How well do first-principles methods describe KAlSi2O6 (I41/a)?

Static dielectric constant: calculated: r2SCAN+rVV10 6.3 | lab: 6.78 (leucite, 60 Hz, 250 mesh powder in liquid, powder in dielectric liquid); 7.13 (leucite, at radio frequency); 6.8 (leucite)
Formation energy: calculated: r2SCAN+rVV10 -3.059 eV/atom | lab: -3037.8 kJ/mol, or -3.1485 eV/atom (formation enthalpy, leucite, 298.15 K); -721.7 kcal/mol, or -3.13 eV/atom (formation enthalpy, leucite, 298 K); -3034.2 kJ/mol, or -3.1447 eV/atom (formation enthalpy, leucite, 298 K)
Electronic dielectric constant: calculated: r2SCAN 2.29 | lab: 2.27 (leucite, above 10^12 Hz)
Density: calculated: r2SCAN+rVV10 2.52 g/cm³ | lab: 2.47 g/cm³ (leucite, tetragonal); 2.48 g/cm³ (leucite); 2.5 g/cm³ (leucite, from specific gravity)
Cohesive energy: calculated: r2SCAN+rVV10 6.2 eV/atom | lab: 5.7718 eV per atom (leucite, atomization enthalpy at 298 K, thermochemical enthalpies)
Volume: calculated: r2SCAN+rVV10 14.41 Å³/atom | lab: 14.43 Å³/atom (diffraction)